formula; symmetry; system; method; remark; result; measured
AlScGe2O7; C2; -; r2SCAN0; -; calculated smallest direct gap 7.143 eV; -
LiLaNBr; R3m; -; HSE06; -; "calculated smallest direct gap 3.329 eV; hole mass (harmonic mean over directions) 1.108 m_e"; -
NaScPb2O6; R3; -; LDA; -; calculated smallest direct gap 1.133 eV; -
CaCdNH; P63mc; -; B3PW91; -; calculated smallest direct gap 2.715 eV; -
Ba3In2As3P; C2; 2 GPa; HISS; -; calculated smallest direct gap 1.800 eV; -
BiSbTe3; P2/m; -; SCAN+rVV10; doubtful: the gap is so narrow that the bands may be crossed or inverted; calculated smallest direct gap 0.120 eV; -
MgHg2S3; Cc; uniaxial ε_[010] = +3.6%, ε_⊥ = 0; HSE06; -; "calculated smallest direct gap 1.489 eV; energy relative to the unstrained cell 8.803 meV/atom; uniaxial stress, positive in tension 3.110 GPa"; -
Mg2Zn2Se3Te; R3m; -; PBEsol; -; calculated smallest direct gap 0.814 eV; -
B2PSb; R3m; 4 GPa; CAM-B3LYP; -; calculated smallest direct gap 5.194 eV; -
NaBeP; P63/mmc; -; HSE06; -; calculated smallest direct gap 2.477 eV; -
barium nickel trioxide; P63mc; ε_[1-100] = +2.4%, uniaxial; HISS+SOC; -; calculated smallest direct gap 3.700 eV; -
β-dialuminium titanium pentaoxide; -; ε_[001] = +2%, uniaxial; GLLB-SC; -; calculated smallest direct gap 5.435 eV; -
KNa2Sb; Fm-3m; -; HSE03; -; calculated smallest direct gap 1.365 eV; band gap 1.0 eV (cubic, p-type photocathode)
2H-WS2; P63/mmc; +0.75% biaxial strain in the (0001) plane; LDA; -; calculated smallest direct gap 1.774 eV; WS2 (P63/mmc): smallest direct gap 1.97 eV (roughly, as the A exciton's energy, at an unstated temperature, by spectroscopic ellipsometry, on exfoliated multilayer flakes)
Al2B2P3As; P3m1; applied [0001]–[11-20] shear of +1.5%; HSE06; -; "calculated smallest direct gap 0.986 eV; energy relative to the unstrained cell 0.559 meV/atom; shear stress 0.733 GPa"; -
Sr3Lu4O9; R3; -; HSE06; -; calculated smallest direct gap 4.994 eV; -